First-principles data

* BaO4Ru (P2_1/c): HSE06 theoretical minimum direct band gap 2.50 eV
* quaternary Heusler VMnCoAl (F-43m): HSE06 theoretical minimum direct band gap 1.45 eV
* S2Ti (P6_3/mmc): HSE06+D3 theoretical minimum direct band gap 1.44 eV, D_calc 3.39 g/cm³, energy above the convex hull of competing phases 166 meV atom⁻¹ [experiment: S2Ti (C6, P-3m1): density 3.27 g/cm³]
* NaO7Si2Ta (Pc): r2SCAN theoretical minimum direct band gap 4.51 eV
* B2BeC4 (Cm): HSE06 theoretical minimum direct band gap 1.15 eV, D_calc 2.31 g/cm³, energy above the convex hull of competing phases 126 meV atom⁻¹
* P4Se5 (Pna2_1): HSE06+D3 theoretical minimum direct band gap 2.28 eV, D_calc 3.87 g/cm³, energy above the convex hull of competing phases 16 meV atom⁻¹
* double perovskite DyO6Sr2Ta: HSE06 (remark: 4f levels left out) theoretical minimum direct band gap 5.54 eV
* Sr3AlO4Cl (P4/ncc), no spin: r2SCAN theoretical minimum direct band gap 4.56 eV
* Cs3WSbTe3 (Pnma): HSE06 theoretical minimum direct band gap 1.38 eV, bandgap calculated with spin–orbit coupling (SOC) 1.23 eV
* Al2AuCuTe4 (I-42m): HSE06 theoretical minimum direct band gap 1.25 eV
* Al2LuO6Sc (Pmc2_1): r²SCANh theoretical minimum direct band gap 6.17 eV, D_calc 6.43 g/cm³, energy above the convex hull of competing phases 31 meV atom⁻¹
* CuK2S2Se2V (Fdd2): HSE06 theoretical minimum direct band gap 2.27 eV
* SiO2 (Cc): HSE06 theoretical minimum direct band gap 7.50 eV [experiment: SiO2 (P42/mnm): optical gap 8.75 eV (single crystal, 290 K, optical absorption threshold)]
* HgLi4P2 (Cc): HSE06 theoretical minimum direct band gap 1.63 eV
* Ba3AlN3 (P21/c): HSE06 theoretical minimum direct band gap 2.23 eV
* Cs3TaTe4 (Pnma): HSE06 theoretical minimum direct band gap 2.38 eV, bandgap calculated with spin–orbit coupling (SOC) 2.28 eV
* FH (Cmc2_1): HSE06 theoretical minimum direct band gap 10.65 eV
* 2H-MoS2: HSE06 theoretical minimum direct band gap 2.08 eV
* IrP2 (Fdd2): HSE06 theoretical minimum direct band gap 1.78 eV
* ZnSb2 (P43212): r²SCAN+rVV10 theoretical minimum direct band gap 0.52 eV
* 2H-MoTe2 (P63/mmc): HSE06 theoretical minimum direct band gap 1.41 eV [experiment: smallest direct gap 1.06 eV (roughly, as the A exciton's energy, at an unstated temperature, by spectroscopic ellipsometry, on exfoliated multilayer flakes)]
* Se3Te3 (R3): HSEsol theoretical minimum direct band gap 1.56 eV, D_calc 5.70 g/cm³, energy above the convex hull of competing phases 8 meV atom⁻¹ [experiment: Se0.5Te0.5 (alloy, P3121): optical gap 0.75 eV (approximate, nominal composition, optical absorption)]
* AsBiRh2Te2 (P2_1): HSE06 theoretical minimum direct band gap 0.84 eV
* As2B3P (I-4m2): HSE06 theoretical minimum direct band gap 1.72 eV, bandgap calculated with spin–orbit coupling (SOC) 1.66 eV, D_calc 4.58 g/cm³, energy above the convex hull of competing phases 30 meV atom⁻¹